Calculated properties

- Ca2N2Zn in No. 139, on the lattice of Sr2ZnN2: PBEsol calculated electronic band gap 0.77 eV [experimental value: unstrained Ca2N2Zn (crystalline Ca2N2Zn, I4/mmm): band gap = 1.6 eV (powder)]
- GeSi9 in No. 8, at 6 GPa: PBEsol calculated electronic band gap 0.34 eV
- Hf2N2S in P63/mmc: PBE calculated electronic band gap 0.90 eV
- FeRu in Pm-3m: RPBE calculated electronic band gap 0.00 eV
- Sn3GeS8, sheet, +3% uniaxial strain along a shortest lattice vector, other dimensions held: HSE06 (remark: doubtful: the step to a band edge, which was taken from another method's bands, may not hold here) calculated electronic band gap 1.99 eV
- Co2Ni3PdRu2 in No. 25: WC calculated electronic band gap 0.00 eV
- BrNZr, 2D sheet, -2% biaxial strain in its plane: LDA calculated electronic band gap 1.66 eV
- monoclinic HfO2: HSE06@PBE calculated electronic band gap 5.83 eV [experimental value: band gap = 6.0 eV (monoclinic, approximate)]